Calculated properties

TASK predicts that Sn₂LaTaO₆ (R3̄) has an onset of the high-absorption region (α ≥ 10/μm) of 4.267 eV, a 589 nm reflectivity of 14.42 %, an index of refraction at 589 nm of 2.224, an extinction coefficient κ (λ = 589 nm) of 0.000, an index of refraction at 193 nm of 2.396 and an extinction coefficient κ (λ = 193 nm) of 1.160. MN15-L predicts that ScAl6GaN8 (P3m1) (+3.6% uniaxial strain along [0001]) has an onset of the high-absorption region (α ≥ 10/μm) of 4.227 eV, a 589 nm reflectivity of 14.18 %, an index of refraction at 589 nm of 2.208, an extinction coefficient κ (λ = 589 nm) of 0.000, an index of refraction at 193 nm of 2.572 and an extinction coefficient κ (λ = 193 nm) of 0.760. Experiment gives MoTe2 (2H, P63/mmc) at ambient pressure a refractive index of 3.3 (at 1550 nm, along c, spectroscopic ellipsometry). AK13 gives molybdenum ditelluride (MoTe₂) (P6̄m2) (under 2 GPa) an onset of the high-absorption region (α ≥ 10/μm) of 1.348 eV, a 589 nm reflectivity of 41.81 %, an extinction coefficient κ (λ = 589 nm) of 1.415, an index of refraction at 193 nm of 1.407 and an extinction coefficient κ (λ = 193 nm) of 1.654. SOGGA11-X predicts that KNaLiCu₃P₂ (R3m) has an onset of the high-absorption region (α ≥ 10/μm) of 2.898 eV, an index of refraction at 589 nm of 2.895, an index of refraction at 193 nm of 2.246 and an extinction coefficient κ (λ = 193 nm) of 1.951. PBEsol predicts that Sc₂VAsO₈ (Amm2) has an onset of the high-absorption region (α ≥ 10/μm) of 3.704 eV, a 589 nm reflectivity of 14.87 %, an index of refraction at 589 nm of 2.255, an extinction coefficient κ (λ = 589 nm) of 0.000, an index of refraction at 193 nm of 2.110 and an extinction coefficient κ (λ = 193 nm) of 1.200. r2SCAN predicts that MgHg3Se2Te2 (Cmm2) (on the lattice of MgCd3Se2Te2) has an onset of the high-absorption region (α ≥ 10/μm) of 1.804 eV, a 589 nm reflectivity of 33.57 %, an index of refraction at 589 nm of 3.382, an index of refraction at 193 nm of 2.099 and an extinction coefficient κ (λ = 193 nm) of 1.917. r2SCAN gives Ag2HgSiS4 (Pmn21) (-1.5% biaxial strain in the (001) plane) an onset of the high-absorption region (α ≥ 10/μm) of 2.469 eV, a 589 nm reflectivity of 24.73 %, an index of refraction at 589 nm of 2.954, an extinction coefficient κ (λ = 589 nm) of 0.255, an index of refraction at 193 nm of 2.144 and an extinction coefficient κ (λ = 193 nm) of 1.558. HSE06 predicts that Bi2SnO5 (Cmc21) has an onset of the high-absorption region (α ≥ 10/μm) of 4.191 eV, a 589 nm reflectivity of 14.76 %, an index of refraction at 589 nm of 2.248, an extinction coefficient κ (λ = 589 nm) of 0.000, an index of refraction at 193 nm of 2.192 and an extinction coefficient κ (λ = 193 nm) of 1.161. B1WC predicts that Cs5AuO2Se (P4/mmm) (on the lattice of Cs5AuO2Te) has an onset of the high-absorption region (α ≥ 10/μm) of 3.505 eV, a 589 nm reflectivity of 9.669 %, an index of refraction at 589 nm of 1.903, an extinction coefficient κ (λ = 589 nm) of 0.000, an index of refraction at 193 nm of 1.587 and an extinction coefficient κ (λ = 193 nm) of 0.769. In experiments on CaO (Fm-3m), the refractive index is 1.83 (cubic, at 589 nm, light microscopy). TASK predicts that B1 calcia has an onset of the high-absorption region (α ≥ 10/μm) of 5.841 eV, a 589 nm reflectivity of 7.619 %, an index of refraction at 589 nm of 1.762, an extinction coefficient κ (λ = 589 nm) of 0.000, an index of refraction at 193 nm of 2.095 and an extinction coefficient κ (λ = 193 nm) of 0.274. r²SCAN-L gives zirconium triselenide (ZrSe₃) (P2₁/m) ((001) biaxial strain, ε = +3%) an onset of the high-absorption region (α ≥ 10/μm) of 1.782 eV, a 589 nm reflectivity of 31.36 %, an index of refraction at 589 nm of 3.457, an extinction coefficient κ (λ = 589 nm) of 0.532, an index of refraction at 193 nm of 1.078 and an extinction coefficient κ (λ = 193 nm) of 1.900. HSE06+D3(BJ) predicts that Hf₂SnS₄Se₂ (P3m1) ((0001) biaxial strain, ε = +0.75%) has an onset of the high-absorption region (α ≥ 10/μm) of 2.581 eV, a 589 nm reflectivity of 27.63 %, an index of refraction at 589 nm of 3.216, an extinction coefficient κ (λ = 589 nm) of 0.011, an index of refraction at 193 nm of 2.504 and an extinction coefficient κ (λ = 193 nm) of 1.679. PBEsol predicts that ScGaN₂ (P3̄m1) (lattice parameters set to InGaN₂ values) has an onset of the high-absorption region (α ≥ 10/μm) of 1.925 eV, a 589 nm reflectivity of 34.37 %, an index of refraction at 589 nm of 3.711, an extinction coefficient κ (λ = 589 nm) of 0.650, an index of refraction at 193 nm of 2.290 and an extinction coefficient κ (λ = 193 nm) of 2.319. r2SCAN predicts that MgZnBiSbN₄ (Pc) ((001) biaxial strain, ε = +1%) has an onset of the high-absorption region (α ≥ 10/μm) of 1.946 eV, a 589 nm reflectivity of 38.83 %, an index of refraction at 589 nm of 3.858, an extinction coefficient κ (λ = 589 nm) of 1.276, an index of refraction at 193 nm of 2.115 and an extinction coefficient κ (λ = 193 nm) of 1.413. HSE06 gives PbTiGeO₅ (C2/c) (under 4 GPa) an onset of the high-absorption region (α ≥ 10/μm) of 3.790 eV, a 589 nm reflectivity of 15.48 %, an index of refraction at 589 nm of 2.297, an extinction coefficient κ (λ = 589 nm) of 0.000, an index of refraction at 193 nm of 2.277 and an extinction coefficient κ (λ = 193 nm) of 0.938. PBEsol gives Fr2TeCl6 (Fm-3m) (+2.4% biaxial strain in the (110) plane, other dimensions held) an onset of the high-absorption region (α ≥ 10/μm) of 2.960 eV, a 589 nm reflectivity of 14.71 %, an index of refraction at 589 nm of 2.244, an extinction coefficient κ (λ = 589 nm) of 0.000, an index of refraction at 193 nm of 1.436 and an extinction coefficient κ (λ = 193 nm) of 0.145. r2SCAN predicts that Rb2ReCl6 (Fm-3m) has an onset of the high-absorption region (α ≥ 10/μm) of 3.502 eV, a 589 nm reflectivity of 10.65 %, an index of refraction at 589 nm of 1.969, an extinction coefficient κ (λ = 589 nm) of 0.000, an index of refraction at 193 nm of 1.822 and an extinction coefficient κ (λ = 193 nm) of 0.391. PBEsol predicts that MgPb₃S₂SeTe (I4mm) (uniaxial strain ε = +1.6% along [110]) has an onset of the high-absorption region (α ≥ 10/μm) of 1.410 eV, a 589 nm reflectivity of 49.69 %, an index of refraction at 589 nm of 4.848, an extinction coefficient κ (λ = 589 nm) of 2.086, an index of refraction at 193 nm of 1.248 and an extinction coefficient κ (λ = 193 nm) of 1.951. DSH gives TiSHCl (R3m) an onset of the high-absorption region (α ≥ 10/μm) of 2.677 eV, a 589 nm reflectivity of 25.81 %, an index of refraction at 589 nm of 3.065, an extinction coefficient κ (λ = 589 nm) of 0.000, an index of refraction at 193 nm of 1.417 and an extinction coefficient κ (λ = 193 nm) of 2.059. HSE06 gives K₂Hf₂O₅ (C2/m) an onset of the high-absorption region (α ≥ 10/μm) of 6.818 eV, a 589 nm reflectivity of 7.141 %, an index of refraction at 589 nm of 1.729, an extinction coefficient κ (λ = 589 nm) of 0.000, an index of refraction at 193 nm of 2.147 and an extinction coefficient κ (λ = 193 nm) of 0.048. HSE06 predicts that Sr₂FeAsO₆ (I4/m) (spins antiparallel between neighbouring (001) planes) has an onset of the high-absorption region (α ≥ 10/μm) of 4.245 eV, a 589 nm reflectivity of 15.49 %, an index of refraction at 589 nm of 2.298, an extinction coefficient κ (λ = 589 nm) of 0.000, an index of refraction at 193 nm of 1.655 and an extinction coefficient κ (λ = 193 nm) of 1.161. HSE06 predicts that PdTeO₃ (P2₁/m) ((001) biaxial strain, ε = +1%) has an onset of the high-absorption region (α ≥ 10/μm) of 3.352 eV, a 589 nm reflectivity of 16.69 %, an index of refraction at 589 nm of 2.382, an extinction coefficient κ (λ = 589 nm) of 0.000, an index of refraction at 193 nm of 2.036 and an extinction coefficient κ (λ = 193 nm) of 1.159. LDA predicts that BiSeBr (P3m1) has an onset of the high-absorption region (α ≥ 10/μm) of 2.101 eV, a 589 nm reflectivity of 37.39 %, an index of refraction at 589 nm of 4.090, an extinction coefficient κ (λ = 589 nm) of 0.471, an index of refraction at 193 nm of 0.707 and an extinction coefficient κ (λ = 193 nm) of 1.384. When unstrained SrTiO3 (Pm-3m) is measured, the refractive index is 2.49 (average index). LAK gives cubic SrTiO3 (Pm-3m) (+1.5% shear strain between [001] and [110]) an onset of the high-absorption region (α ≥ 10/μm) of 3.215 eV, a 589 nm reflectivity of 17.90 %, an index of refraction at 589 nm of 2.467, an extinction coefficient κ (λ = 589 nm) of 0.000, an index of refraction at 193 nm of 1.641 and an extinction coefficient κ (λ = 193 nm) of 0.761.